First-principles data

Calculations on CsKS2 (Imm2) with HSEsol yield a calculated minimum direct band gap of 2.922 eV.

Calculations on Lu2AgAsSe2 (I-4m2) with optB88-vdW yield an effective mass of electrons of 0.93 m₀.

With LDA, we obtain for Na2LiTaS4 (sodium lithium tantalum sulfide) (P-42m) a V/N of 33.3 Å3/atom.

With WC, we obtain for MoAl (Pmma) (remark: doubtful: it includes the strain energy of another functional's geometry) a heat of formation of -0.11 eV/atom.

With DD-r2SCANH+SOC, we obtain for Lu3LaN2Se2F2 (Cm) a calculated minimum direct band gap of 3.264 eV.

Calculations on LiAg2Sc3O6 (C2/m) with HSE06 yield a calculated band gap of 4.00 eV.

Calculations on Mg4RbP2Sb (P4/mmm) with PBEsol yield a harmonic average of the effective mass of holes over crystal directions of 1.033 m₀, a Hill shear modulus of 9.58 GPa, a Young's modulus (Voigt–Reuss–Hill average) of 25.66 GPa, an elastic modulus C11 of 75.76 GPa and an elastic modulus C12 of 11.48 GPa.

Calculations on L10 PtV with PET-OMAD-S (machine-learned potential) yield a V/N of 13.8 Å3/atom. Measurements on it find a volume of 14.08 Å³/atom (diffraction).

Calculations on MnWV4 (F-43m) with HSE06 yield a magnetic moment per atom of 0.28 μB per atom.

With PBEsol, we obtain for AlPOS3 (P1) a calculated band gap of 2.84 eV.

Calculations on ScZnAlO4 (scandium zinc aluminum oxide) (R3m) (ε = +2.4% along [0001], all other strain components zero) with MACE-MPA-0 (machine-learned potential) yield an elastic strain energy of 5.314 meV/atom and a uniaxial stress (tension positive) of 6.251 GPa.

With MACE-MPA-0 (machine-learned potential), we obtain for ThCr2Si2-type Co2SrSi2 ((001) in-plane biaxial strain of -1%) a V/N of 16.8 Å3/atom.

Calculations on CaCdSn2O6 (Imm2) with SevenNet-0+D3(BJ) (machine-learned potential) (remark: without LO-TO splitting) yield a maximum zone-center phonon frequency (no LO-TO splitting) of 718 1/cm.

With r²SCAN, we obtain for intermetallic MoNi (Pmma) a heat of formation of 0.02 eV/atom.

Calculations on ordered CaGe0.5Si0.5 (Amm2) with SCAN yield a calculated band gap of 0.00 eV.

With BEEF-vdW, we obtain for ordered RbCd0.5Zn0.5F3 (Fm-3m) (remark: doubtful) a harmonic average of the effective mass of holes over crystal directions of 1.183 m₀.

With r²SCAN, we obtain for Na2CsSbSe2S2 (Fmm2) a direction-averaged optical dielectric constant of 3.896 and a n_avg (long-wavelength limit, mean over directions) of 1.974.

Calculations on Ba4S3O (C2/m) with PBEsol yield an effective mass of electrons of 0.55 m₀.

With PBEsol, we obtain for YB2C2 (P4/mbm) (on the lattice of LaB2C2) a mean density of states in a window of roughly ±0.2 eV centred on E_F of 0.204 states/eV per atom.

With PBEsol, we obtain for ZnCuY2As2O2 (P-4m2) (+2.4% biaxial strain parallel to (110), zero out-of-plane strain) a lowest zone-centre optic mode frequency (negative when imaginary) of 43.83 1/cm.

With PBEsol, we obtain for SrSnF6 (strontium tin fluoride) (R-3) an ε_s of 4.7.

With PBEsol+SOC, we obtain for intermetallic FeIr3 (P4/mmm) (+2.25% biaxial strain parallel to (001), zero out-of-plane strain) a calculated band gap of 0.00 eV.

With PET-MAD-S 1.6 (machine-learned potential), we obtain for Cs4AuCuAs2 (cesium gold copper arsenide) (C2/m) a heat of formation of -0.52 eV/atom.

Calculations on K2N3I (P4/mbm) with HSE06 yield a mass density of 2.797 g/cm³, a mean nearest-neighbour distance of 2.205 Å, an a-axis length of 6.127 Å, a unit-cell parameter c of 7.817 Å and an average distance from the K site to its 4 nearest neighbors of 3.004 Å.

With r²SCAN, we obtain for Rb2ThAu2S4 (rubidium thorium gold sulfide) (C2/m) (remark: doubtful) a direction-averaged optical dielectric constant of 5.617 and a n_avg (long-wavelength limit, mean over directions) of 2.370.

With PET-MAD-S 1.6 (machine-learned potential), we obtain for ordered LiSr0.5Ca0.5Bi (P-3m1) a Hill shear modulus of 24.66 GPa, a Young's modulus (Voigt–Reuss–Hill average) of 57.73 GPa, an elastic modulus C11 of 72.47 GPa, an elastic modulus C12 of 13.56 GPa, an elastic modulus C13 of 14.73 GPa and an elastic modulus C33 of 40.54 GPa.

With HSE06, we obtain for PbB2HfO6 (R-3) a calculated minimum direct band gap of 5.850 eV.

Calculations on V6Cr3Mo (Amm2) with PET-OMat-S (machine-learned potential) yield a heat of formation of -0.06 eV/atom.

With r²SCAN, we obtain for D019 Co3W ((10-10) in-plane biaxial strain of +1.5%) a mean density of states in a window of roughly ±0.2 eV centred on E_F of 0.538 states/eV per atom, a near-E_F spin polarization of 13.18 %, a maximum local spin moment of 0.892 Bohr magnetons, an elastic strain energy of 7.663 meV/atom and an average of the two in-plane principal stresses (tension taken as positive) of 7.291 GPa.

With r²SCAN, we obtain for AgCNS (R3m) a V/N of 22.5 Å3/atom. In the lab, AgCNS (C2/c) shows a volume of 18.00 Å³/atom (293 K, diffraction).

Calculations on intermetallic Mg2ScZn (P4mm) with PBEsol yield an elastic modulus C33 of 66.12 GPa, an elastic modulus C44 of 50.05 GPa, a Drude plasma energy ħω_p averaged over directions of 4.780 eV, an intraband plasma frequency ω_p (E ∥ ab) of 5.007 eV, an unscreened plasma frequency along c of 4.291 eV and a ⟨ρλ⟩ (orientational average) of 11.15 10⁻¹⁶ Ω m².

With PBEsol, we obtain for La2CdCuSi2 (P-6m2) a compression modulus of 79 GPa.